Volume, by material and method

C13H16Ru (P-1). Calculations give 8.319 Å³/atom with rVV10, 8.2 Å³/atom with r²SCAN+rVV10 and 8.294 Å³/atom with r²SCAN+D3(BJ). In the lab it is 8.54 Å³/atom (100 K, diffraction).

K3ErSi2O7 (P63/mcm). Calculations give 15.24 Å³/atom with r²SCAN. In the lab it is 15.31 Å³/atom (diffraction).

(O2)Mn2F9 (C2/c). Calculations give 12.08 Å³/atom with r²SCAN+U+rVV10. In the lab it is 12.57 Å³/atom (diffraction).

Dy3Ga5O12 (Ia-3d). Calculations give 11.14 Å³/atom with LDA, 11.55 Å³/atom with HSE06 and 11.55 Å³/atom with PBE0. Measurements give 11.65 Å³/atom (300 K, diffraction).

α-Co2SiO4. Calculations give 9.98 Å³/atom with PBEsol, 10.59 Å³/atom with PBE and 10.56 Å³/atom with PBE0. Experiment gives 10.54 Å³/atom (diffraction).

CsUP3O11 (P21/c). Calculations give 15.72 Å³/atom with r²SCAN. In the lab it is 15.26 Å³/atom (diffraction).

LuRuGe (Pnma). Calculations give 17.61 Å³/atom with r²SCAN+rVV10, 17.8 Å³/atom with r²SCAN and 18.16 Å³/atom with PBE. Measurements give 17.81 Å³/atom (diffraction).

KBeP3O9 (P212121). Calculations give 13.49 Å³/atom with r²SCAN+rVV10 and 13.84 Å³/atom with r²SCAN. In the lab it is 13.77 Å³/atom (diffraction).

C10H7F3O3 (P-1). Calculations give 9.63 Å³/atom with r²SCAN+rVV10. In the lab it is 10.09 Å³/atom (100 K, diffraction).

C4H16Fe3N4Se4 (C2/c). Calculations give 10.67 Å³/atom with r²SCAN+rVV10. Measurements give 10.92 Å³/atom (90 K, diffraction).

CH3CeO7S (P41). Calculations give 11.05 Å³/atom with r²SCAN+U. In the lab it is 11.09 Å³/atom (296 K, diffraction) and 11.08 Å³/atom (293 K, diffraction).

β-TeI (C2/m). Calculations give 39.19 Å³/atom with r²SCAN+D3(BJ), 38.73 Å³/atom with r²SCAN+rVV10 and 35.48 Å³/atom with LDA. Experiment gives 37.97 Å³/atom (diffraction).

C2H8Mn2N2Se2 (Pbca). Calculations give 11.9 Å³/atom with r²SCAN+rVV10. Experiment gives 12.29 Å³/atom (293 K, diffraction).

Pb5Cu2(CO3)(SO4)3(OH)6 (Pmn21). Calculations give 12.13 Å³/atom with r²SCAN+U+rVV10, 12.55 Å³/atom with r²SCAN and 12.14 Å³/atom with r²SCAN+rVV10. Measurements give 12.39 Å³/atom (diffraction).

LiH2PO2 (C2/m). Calculations give 12.17 Å³/atom with r²SCAN+rVV10, 12.84 Å³/atom with rev-vdW-DF2 and 12.44 Å³/atom with PBE+D4. Experiment gives 12.86 Å³/atom (293 K, diffraction).

Y2InCl7 (Pnma). Calculations give 26.93 Å³/atom with r²SCAN+rVV10. Measurements give 27.73 Å³/atom (diffraction).